Simulation summary

## hexagonal hafnium nickel germanide (HfNiGe) in P6₃mc
r²SCAN+rVV10 results
mean atomic volume: 15 Å³ per atom

## orthorhombic Si₂Ge₃C in Imm2
HSE06 results
mean atomic volume: 18 Å³ per atom

## monoclinic Sb₄O₂S₂TeSe in Cm
SevenNet-0+D3(BJ) (machine-learned potential) results
mean atomic volume: 23 Å³ per atom

## CdHg3ZnS5 in R3m
r²SCAN+D3(BJ) results
mean atomic volume: 24 Å³ per atom

## CsZnSbCl6 in P312
SCAN+rVV10 results
mean atomic volume: 33 Å³ per atom

## tetragonal Ni-Ga-Al-In compound Ni₆Ga₄AlIn in I4/mmm
optB86b-vdW results
mean atomic volume: 13 Å³ per atom

## trigonal Hf₂SnS₃Se₃ in P3m1, -1.5% equibiaxial strain in (0001)
r²SCAN+D3(BJ) results
mean atomic volume: 23 Å³ per atom

## cubic Sr-Al-Y compound SrAl₂Y in Fm-3m
r2SCAN results
mean atomic volume: 27 Å³ per atom

## triclinic Na₂BeGeSeS₃ in P1
PBEsol results
mean atomic volume: 21 Å³ per atom

## orthorhombic zirconium germanate in Cmmm
SevenNet-0 (machine-learned potential) results
mean atomic volume: 12 Å³ per atom
measured: ZrGeO4 (I41/a): volume = 10.41 Å³/atom (diffraction)

## tetragonal Rh-Pt-Cu compound RhPtCu₄ in P4/mmm
HSE06 results
mean atomic volume: 13 Å³ per atom

## ZrMo2O8 in C2/c, -1% uniaxial strain along [100]
PBEsol results
mean atomic volume: 13 Å³ per atom
measured: unstrained ZrMo2O8 (C2/c): volume = 13.00 Å³/atom (diffraction)

## Hf4SnPN2 in P-6m2
AM05 results
mean atomic volume: 15 Å³ per atom

## cubic Sc-Ni-Au compound ScNi₄Au in F-43m, +3.6% strain applied along the [111] axis
r2SCAN results
mean atomic volume: 13 Å³ per atom

## tetragonal strontium magnesium arsenide (SrMg₂As₂) in I4/mmm
PET-MAD-S 1.6 (machine-learned potential) results
mean atomic volume: 24 Å³ per atom

## Cd4Hg2Se2Te3S in C2
PBEsol results
remark: doubtful: it relaxed to a cell whose proportions differ from the given one's by over 8%
mean atomic volume: 31 Å³ per atom